Q: What does HSE06+D3 give for monoclinic Au(NO<sub>2</sub>)(NO<sub>3</sub>)<sub>4</sub> (P2<sub>1</sub>/c)?
A: The volume is 13 Å³ per atom.
Experimentally, it has a volume of 13.02 Å³/atom (293 K, diffraction).

Q: What does r2SCAN give for orthorhombic La<sub>2</sub>AuZn<sub>3</sub> (Fmmm)?
A: The volume is 23 Å³ per atom.

Task: estimate the PBEsol result for rhombohedral Ba<sub>3</sub>Pt<sub>8</sub>Tl (R3m).
Answer: volume 20 Å³ per atom

Task: estimate the r2SCAN result for rhombohedral RbY<sub>3</sub>Pt<sub>8</sub> (R3m).
Answer: volume 19 Å³ per atom